{"compound": "Mg4SnGeSi2O12", "space_group": "P1, triclinic", "system": "+2% biaxial strain in the (100) plane", "method": "hybrid DFT (HSE06)", "calculated smallest valence-to-conduction band gap at the same k-point [eV]": 4.633}
{"compound": "ScCuS2", "space_group": "P3m1", "method": "GW (G0W0@LDA)", "calculated smallest valence-to-conduction band gap at the same k-point [eV]": 2.553, "experiment": "smallest direct gap 2.3 eV (optical absorption)"}
{"compound": "beta-quartz germanium(IV) oxide", "system": "at 6 GPa", "method": "DFT (PBEsol)", "calculated smallest valence-to-conduction band gap at the same k-point [eV]": 3.564, "experiment": "GeO2 (rutile, P42/mnm) at ambient pressure: band gap 4.68 eV"}
{"compound": "AsNbO4", "space_group": "Cmcm", "method": "hybrid DFT (HSE06)", "calculated smallest valence-to-conduction band gap at the same k-point [eV]": 2.329}
{"compound": "GeSi2", "space_group": "I-4m2, tetragonal", "method": "HSEsol", "calculated smallest valence-to-conduction band gap at the same k-point [eV]": 1.132}
{"compound": "YScAl2O6", "space_group": "P-3m1, trigonal", "system": "+2.4% biaxial strain in the (10-10) plane", "method": "hybrid DFT (HSE06)", "calculated smallest valence-to-conduction band gap at the same k-point [eV]": 5.781}
{"compound": "KInTi2O6", "space_group": "I-42m, tetragonal", "system": "at 4 GPa", "method": "DFT (PBE)", "calculated smallest valence-to-conduction band gap at the same k-point [eV]": 1.818}
{"compound": "GaAl7As8", "space_group": "P-4m2, tetragonal", "system": "+1% biaxial strain in the (001) plane", "method": "hybrid DFT (HSE06)", "calculated smallest valence-to-conduction band gap at the same k-point [eV]": 1.994}